Simulation summary

gold(I) bromide (AuBr) [P4_2/ncm, No. 138], +2.4% (001) biaxial strain by PBE+D3 -> volume 26.6 Å³/atom; vs observed: unstrained AuBr (P42/ncm): volume 28.02 Å³/atom (diffraction)
ordered HgS0.5Te0.5 [P3m1, No. 156], +0.5% (0001) biaxial strain by DFT-PBEsol -> energy relative to the unstrained cell 0.340 meV/atom, mean in-plane stress, positive in tension 0.382 GPa
ordered Sn0.5Ge0.5S [R-3m, No. 166] by DFT-PBEsol -> formation energy -0.35 eV/atom
ScInGaN3 [Cm, No. 8], (100) in-plane biaxial strain of +1.6%, no out-of-plane cell relaxation by DFT-PBEsol -> mean distance to the nearest neighbour 2.045 Å, shortest distance from Ga to its first shell of neighbours 1.956 Å, longest distance from Ga to its first shell of neighbours 2.052 Å
KGd2CuSe4 [Cmcm] by PBE+U -> formation energy -1.74 eV/atom
SnGe2Se3 [C2/m] by DFT-PBE -> volume 24.4 Å³/atom
ordered Sc0.75In0.25N [P2_1/m, No. 11] by DFT-r2SCAN -> volume 11.8 Å³/atom
Y2Sc2InN5 [I4/mmm, No. 139] by DFT-PBEsol -> calculated band gap 0.18 eV
ordered Sc0.25Ga0.25Al0.5N [Pm, No. 6], +4.5% (010) biaxial strain by DFT-PBEsol -> longest distance from Al to its first shell of neighbours 2.015 Å, strain normal to the (010) plane -2.596 %
ordered Ge0.75Si0.25 [P3m1, No. 156], -2.25% (0001) biaxial strain by Tersoff (force field) -> volume 21.2 Å³/atom
LiMg2 [P-62m] by DFT-PBEsol -> bulk modulus 30 GPa
B3PAs2 [Imm2, No. 44] by DFT-PBEsol -> calculated smallest direct gap 1.694 eV
TiTaSi4 [F222], at 16 GPa by DFT-r2SCAN -> density of states within about 0.2 eV of the Fermi level 0.228 states/eV per atom
ordered Ta0.5Nb0.5N [Imm2, No. 44] by LAK -> volume 11.3 Å³/atom
bismuth selenochloride (BiSeCl) [Pnma, No. 62], at 3 gigapascals by DFT-PBE (remark: doubtful: the cell's symmetry or starting geometry may have kept it from a lower structure) -> longest distance from Bi to its first shell of neighbours 2.910 Å, change in volume -16.48 %
Sn3S2Te3Se, two-dimensional crystal by DFT (LDA) (remark: doubtful) -> electron affinity 5.39 eV